Formula	Space group	Case	Method	Remark	Highest-frequency Γ mode without LO–TO splitting [cm⁻¹]	experimental value
Cs1 O1 Sb1 Sr2	P4/mmm	-	vdW-DF-C09	without LO-TO splitting	330	-
F4 K1 Sc1	P4/mmm	-	SevenNet-0 (machine-learned potential)	without LO-TO splitting	440	-
wurtzite CdTe	P63mc	-	CHGNet 0.3.0 (machine-learned potential)	without LO-TO splitting	105	CdTe (F-43m): highest zone-centre phonon = 141 cm⁻¹ (Raman scattering)
S1 Se2 Sn2 Te1	P3m1	-	rVV10	without LO-TO splitting	268	-
Mg1 Pb1 Se1 Te1	R3m	-	PBEsol	without LO-TO splitting	202	-
KInCl3	R3	-0.5% biaxial strain in the (0001) plane	r²SCAN	without LO-TO splitting	260	-
Co1 Ge2 Hf1	P4/nmm	+3% biaxial strain in the (110) plane	PBEsol	without LO-TO splitting	305	-
C1 Hf2 N2 Zr1	Imm2	-	PBEsol	without LO-TO splitting	611	-